Simulation summary

PET-OMAD-S+D3(BJ) (machine-learned potential) run on monoclinic Nb2O5 [#11], +1.2% uniaxial strain along [100] finished: E(ε) − E(0) = 0.695 meV/atom, uniaxial stress σ (positive in tension) = 1.467 GPa
PBEsol run on Al5Ga3Te4Se4, sheet, -0.8% biaxial strain in its plane finished: ⟨d_NN⟩ = 2.516 angstrom, geometric thickness (center to center of the outermost atoms) = 5.019 angstrom, shortest Al–neighbor distance in the first coordination shell = 2.466 angstrom, longest Al–neighbour distance in the first coordination sphere = 2.621 angstrom
PBE run on MnP-type NiSi [#62], +3% biaxial strain in the (001) plane, other dimensions held finished: mean density of states in a window of roughly ±0.2 eV centred on E_F = 0.274 states/eV per atom, E(ε) − E(0) = 25.70 meV/atom, avg. in-plane stress (+ = tension) = 10.36 GPa
PBEsol run on trigonal In3GaAl2P6 [#156] finished: average electron effective mass = 0.13 m_e
rSCAN run on cubic SrCaZr2O6 [#225] (remark: doubtful: it includes the strain energy of another functional's geometry) finished: E_form = -3.53 eV atom⁻¹
LDA+U run on sarcopside-type Ni3P2O8, at 3 GPa finished: calculated energy band gap = 3.20 eV [experimental value: Ni3P2O8 (P21/c) at ambient pressure: band gap = 4.74 eV (powder, diffuse reflectance)]
PBE run on NbI4 [P4/mcc] finished: E_form = -0.54 eV atom⁻¹ [experimental value: NbI4 (Cmc21): formation enthalpy = -260 kJ/mol, or -0.539 eV/atom]
PET-OMat-S (machine-learned potential) run on face-centered cubic Cs finished: energy relative to the body-centred cubic (bcc) structure = -6.97 meV/atom